DFT results

compound; symmetry; case; theory; remark; result; measured
As1 Ga1 In1 N1; R3m; -; PET-MAD-S 1.6 (machine-learned potential); -; "VRH shear modulus G 44.41 GPa; Young's modulus (Voigt–Reuss–Hill average) 114.3 GPa; stiffness matrix element C11 160.0 GPa; stiffness matrix element C12 53.69 GPa; stiffness matrix element C13 48.19 GPa; stiffness matrix element C33 186.0 GPa"; -
Cd1 Hg1 S2; P3m1; -; PW91; -; "VRH shear modulus G 16.68 GPa; Young's modulus (Voigt–Reuss–Hill average) 46.03 GPa; stiffness matrix element C11 90.10 GPa; stiffness matrix element C12 57.84 GPa; stiffness matrix element C13 46.69 GPa"; -
Al1 B2 P2 Sb1; P3m1; using the AlB2P2As cell parameters; MACE-MPA-0 (machine-learned potential); -; "VRH shear modulus G 34.12 GPa; Young's modulus (Voigt–Reuss–Hill average) 96.12 GPa; stiffness matrix element C11 213.5 GPa; stiffness matrix element C12 141.2 GPa; stiffness matrix element C13 150.6 GPa; stiffness matrix element C33 282.7 GPa"; -
Co1 Cu1 Ni1; P3m1; -; MACE-MPA-0 (machine-learned potential); -; "VRH shear modulus G 80.05 GPa; Young's modulus (Voigt–Reuss–Hill average) 207.9 GPa; stiffness matrix element C11 303.8 GPa; stiffness matrix element C12 122.8 GPa; stiffness matrix element C13 90.77 GPa; stiffness matrix element C33 333.1 GPa"; -
Co3 Mo2 Ni3; P4mm; -; SevenNet-0 (machine-learned potential); -; "VRH shear modulus G 74.97 GPa; Young's modulus (Voigt–Reuss–Hill average) 204.4 GPa; stiffness matrix element C11 318.4 GPa; stiffness matrix element C12 212.0 GPa; stiffness matrix element C13 216.1 GPa; stiffness matrix element C33 312.7 GPa"; -
SnSi4C5; P3m1; -; SevenNet-l3i5 (machine-learned potential); -; "VRH shear modulus G 109.7 GPa; Young's modulus (Voigt–Reuss–Hill average) 277.9 GPa; stiffness matrix element C11 368.3 GPa; stiffness matrix element C12 149.8 GPa; stiffness matrix element C13 87.35 GPa; stiffness matrix element C33 404.0 GPa"; -
La1 Li1 P2 Pb1; Pmmm; -; PET-OMat-S (machine-learned potential); -; "VRH shear modulus G 18.23 GPa; Young's modulus (Voigt–Reuss–Hill average) 49.40 GPa; ν_VRH 0.355; aggregate compressional wave velocity V_P 3.620 km/s; transverse acoustic velocity v_T in polycrystalline form 1.715 km/s; θ_D from the mean sound velocity 204.3 K"; -
As1 Mg3 P1; Cmme; -; MACE-MPA-0 (machine-learned potential); -; "VRH shear modulus G 27.16 GPa; Young's modulus (Voigt–Reuss–Hill average) 69.60 GPa; ν_VRH 0.281; aggregate compressional wave velocity V_P 5.865 km/s; transverse acoustic velocity v_T in polycrystalline form 3.236 km/s; θ_D from the mean sound velocity 378.1 K"; -
Ge1 O8 Sn3; Cmmm; -; r²SCAN; -; "VRH shear modulus G 109.2 GPa; Young's modulus (Voigt–Reuss–Hill average) 282.2 GPa; ν_VRH 0.292; aggregate compressional wave velocity V_P 7.409 km/s; transverse acoustic velocity v_T in polycrystalline form 4.016 km/s"; -
gallium(III) antimonide-I; -; -; SevenNet-0 (machine-learned potential); -; "VRH shear modulus G 16.15 GPa; Young's modulus (Voigt–Reuss–Hill average) 42.86 GPa; stiffness matrix element C11 58.64 GPa; stiffness matrix element C12 32.54 GPa; stiffness matrix element C44 18.62 GPa; ν_VRH 0.327"; shear modulus = 34.2 GPa (isotropic average of measured elastic constants), Young's modulus = 76 GPa (cubic, 298 K), C11 = 88.34 GPa (single crystal, 300 K), C12 = 40.4 GPa (cubic, 298 K), C44 = 44.4 GPa, Poisson's ratio = 0.3 (sphalerite)
Mo1 Se1 Te1; R3m; -; SevenNet-0+D3(BJ) (machine-learned potential); -; "VRH shear modulus G 18.53 GPa; Young's modulus (Voigt–Reuss–Hill average) 49.78 GPa; stiffness matrix element C11 115.4 GPa; stiffness matrix element C12 68.01 GPa; stiffness matrix element C13 21.36 GPa; stiffness matrix element C33 65.75 GPa"; -
Pd2 Pt1 Ru1 Si4; Pm; -; SevenNet-l3i5 (machine-learned potential); -; "VRH shear modulus G 45.27 GPa; Young's modulus (Voigt–Reuss–Hill average) 124.8 GPa; ν_VRH 0.378; aggregate compressional wave velocity V_P 5.148 km/s; transverse acoustic velocity v_T in polycrystalline form 2.278 km/s; θ_D from the mean sound velocity 311.9 K"; -
K2Hg3Ge2Te8; C2; -; PET-OMat-S (machine-learned potential); -; "VRH shear modulus G 4.71 GPa; Young's modulus (Voigt–Reuss–Hill average) 12.46 GPa"; -
Cr1 Mo1 N2; P-3m1; P-3m1 atomic arrangement with 12% mixed pairs; MACE-MPA-0 (machine-learned potential); -; "VRH shear modulus G 168.4 GPa; Young's modulus (Voigt–Reuss–Hill average) 437.3 GPa; maximum zone-centre vibrational frequency of the computational cell 596.6 1/cm; energy per atom referenced to the P3m1-ordered phase with 12% unlike pairs -2.615 meV/atom; ν_VRH 0.298; aggregate compressional wave velocity V_P 8.612 km/s"; -
Sn2NCl; R-3m; -; PET-OMAD-S (machine-learned potential); -; "VRH shear modulus G 19.58 GPa; Young's modulus (Voigt–Reuss–Hill average) 53.00 GPa; stiffness matrix element C11 77.69 GPa; stiffness matrix element C12 33.41 GPa; stiffness matrix element C13 55.50 GPa; stiffness matrix element C33 137.3 GPa"; -
tetragonal hafnium(IV) oxide; -; -; r²SCAN; -; "VRH shear modulus G 71.43 GPa; Young's modulus (Voigt–Reuss–Hill average) 192.3 GPa; stiffness matrix element C11 410.4 GPa; stiffness matrix element C12 253.7 GPa; stiffness matrix element C13 70.19 GPa"; "HfO2 (P21/c): shear modulus = 109.2 GPa (powder, sonic resonance at room temperature); HfO2 (monoclinic, P21/c): Young's modulus = 240 GPa (298 K)"
Al4 S2 Se1 Te1; P3m1; -; SevenNet-l3i5+D3(BJ) (machine-learned potential); -; "VRH shear modulus G 12.40 GPa; Young's modulus (Voigt–Reuss–Hill average) 32.16 GPa; stiffness matrix element C11 72.22 GPa; stiffness matrix element C12 24.22 GPa; stiffness matrix element C13 9.28 GPa; stiffness matrix element C33 31.95 GPa"; -
Co3 Fe2 Ni3; P4mm; -; MACE-MPA-0 (machine-learned potential); -; "VRH shear modulus G 80.49 GPa; Young's modulus (Voigt–Reuss–Hill average) 209.8 GPa; stiffness matrix element C11 232.1 GPa; stiffness matrix element C12 148.3 GPa; stiffness matrix element C13 148.0 GPa; stiffness matrix element C33 251.3 GPa"; -
simple cubic elemental antimony; -; under 1 GPa; PET-OMAD-S (machine-learned potential); -; "VRH shear modulus G 30.77 GPa; Young's modulus (Voigt–Reuss–Hill average) 79.69 GPa; stiffness matrix element C11 153.1 GPa; stiffness matrix element C12 20.56 GPa; stiffness matrix element C44 17.35 GPa; ν_VRH 0.295"; "Sb (R-3m) at ambient pressure: Young's modulus = 77.9 GPa (as-cast); Sb (trigonal, R-3m) at ambient pressure: shear modulus = 20 GPa; Sb (α-As type, R-3m) at ambient pressure: Poisson's ratio = 0.25"
As1 B1 Ga2 Sb2; P3m1; -; PET-MAD-S 1.6 (machine-learned potential); -; "VRH shear modulus G 42.83 GPa; Young's modulus (Voigt–Reuss–Hill average) 105.5 GPa; stiffness matrix element C11 124.2 GPa; stiffness matrix element C12 33.98 GPa; stiffness matrix element C13 31.00 GPa; stiffness matrix element C33 152.3 GPa"; -
Hf2 Nb1 O8 Zr1; P2; -; MACE-MPA-0 (machine-learned potential); -; "VRH shear modulus G 37.60 GPa; Young's modulus (Voigt–Reuss–Hill average) 103.9 GPa; ν_VRH 0.382; aggregate compressional wave velocity V_P 5.481 km/s; transverse acoustic velocity v_T in polycrystalline form 2.398 km/s; θ_D from the mean sound velocity 333.2 K"; -
zinc-blende CdS; F-43m; -; PET-OMAD-S (machine-learned potential); -; "VRH shear modulus G 16.51 GPa; Young's modulus (Voigt–Reuss–Hill average) 45.37 GPa; stiffness matrix element C11 72.12 GPa; stiffness matrix element C12 53.98 GPa; stiffness matrix element C44 24.63 GPa; ν_VRH 0.374"; "CdS (P63mc): shear modulus = 15 GPa, Young's modulus = 45 GPa; CdS (hexagonal, P63mc): Poisson's ratio = 0.38 (polycrystal, 293 K)"
Al1 As3 Ga1 In1; P3m1; using the InGaAlSb3 cell parameters; MACE-MPA-0 (machine-learned potential); -; "VRH shear modulus G 22.09 GPa; Young's modulus (Voigt–Reuss–Hill average) 47.99 GPa; stiffness matrix element C11 51.56 GPa; stiffness matrix element C12 6.03 GPa; stiffness matrix element C13 1.42 GPa; stiffness matrix element C33 53.12 GPa"; -
Ag1 Cu2 Ni1; P2/m; -; EAM (force field); -; "VRH shear modulus G 22.67 GPa; Young's modulus (Voigt–Reuss–Hill average) 63.80 GPa; ν_VRH 0.407; aggregate compressional wave velocity V_P 3.977 km/s; transverse acoustic velocity v_T in polycrystalline form 1.575 km/s; θ_D from the mean sound velocity 224.0 K"; -
cubic perovskite caesium magnesium fluoride; -; -; WC; -; "VRH shear modulus G 40.40 GPa; Young's modulus (Voigt–Reuss–Hill average) 101.5 GPa; stiffness matrix element C11 107.5 GPa; stiffness matrix element C12 50.35 GPa; stiffness matrix element C44 50.93 GPa"; -
Pd2NCl; P-4m2; -; PET-OMat-S (machine-learned potential); -; "VRH shear modulus G 13.08 GPa; Young's modulus (Voigt–Reuss–Hill average) 37.52 GPa; stiffness matrix element C11 137.6 GPa; stiffness matrix element C12 41.18 GPa; stiffness matrix element C13 86.47 GPa; stiffness matrix element C33 206.5 GPa"; -
Sn3 Sr1; Pm-3m; using the SrPb3 cell parameters; MACE-MPA-0 (machine-learned potential); -; "VRH shear modulus G 14.75 GPa; Young's modulus (Voigt–Reuss–Hill average) 36.77 GPa; stiffness matrix element C11 38.58 GPa; stiffness matrix element C12 17.04 GPa; stiffness matrix element C44 18.20 GPa; ν_VRH 0.247"; -
Ag1 Cu1 Mg1; Imma; -; EAM (force field); -; "VRH shear modulus G 27.47 GPa; Young's modulus (Voigt–Reuss–Hill average) 74.12 GPa; ν_VRH 0.349; aggregate compressional wave velocity V_P 4.370 km/s; transverse acoustic velocity v_T in polycrystalline form 2.105 km/s; θ_D from the mean sound velocity 271.5 K"; -
Ni6 Pd1 Pt1; P4/mmm; -; PET-OMat-S (machine-learned potential); -; "VRH shear modulus G 84.40 GPa; Young's modulus (Voigt–Reuss–Hill average) 221.5 GPa; stiffness matrix element C11 269.9 GPa; stiffness matrix element C12 159.5 GPa; stiffness matrix element C13 160.6 GPa; stiffness matrix element C33 267.8 GPa"; -
Mg1 Pb6 Se7; R-3m; -; GFN1-xTB (tight binding); -; "VRH shear modulus G 33.40 GPa; Young's modulus (Voigt–Reuss–Hill average) 88.82 GPa; stiffness matrix element C11 124.8 GPa; stiffness matrix element C12 59.31 GPa; stiffness matrix element C13 74.71 GPa; stiffness matrix element C33 116.2 GPa"; -
C1 Si7; P-4m2; -; PBEsol; doubtful; "VRH shear modulus G 64.53 GPa; Young's modulus (Voigt–Reuss–Hill average) 161.0 GPa; stiffness matrix element C11 185.8 GPa; stiffness matrix element C12 59.85 GPa; stiffness matrix element C13 70.43 GPa; stiffness matrix element C33 183.3 GPa"; -
Ag1 O6 Sb1 Sn2; R3; -; CHGNet 0.3.0 (machine-learned potential); -; "VRH shear modulus G 24.87 GPa; Young's modulus (Voigt–Reuss–Hill average) 67.29 GPa; stiffness matrix element C11 122.5 GPa; stiffness matrix element C12 67.83 GPa; stiffness matrix element C13 52.73 GPa; stiffness matrix element C33 101.9 GPa"; -